DFT results

Experimentally, ScN (Fm-3m) has a volume of 11.39 Å³/atom (diffraction). According to OFR2, scandium(III) nitride in P$\bar{6}$m2, #187 has a mean atomic volume of 11.6 Å^3/atom.
At the HSE06 level, ZnMgSi in F$\bar{4}$3m, #216 shows a mean atomic volume of 17.9 Å^3/atom.
According to GGA-PBEsol, A15 vanadium-gallium in Pm$\bar{3}$n, #223 has a mean atomic volume of 13.2 Å^3/atom.
According to MACE-MPA-0 (machine-learned potential), ZnCd$_3$Se$_4$ in I$\bar{4}$2m, #121 has a mean atomic volume of 28.5 Å^3/atom.